{"compound": "Cu2CdCl4", "space_group": "I-42m, #121", "method": "HSE06", "volume [Å³/atom]": 24.8}
{"compound": "TiIr", "space_group": "Pmma", "method": "SCAN", "volume [Å³/atom]": 14.5, "experiment": "TiIr (P4/mmm): volume = 14.74 Å³/atom (diffraction)"}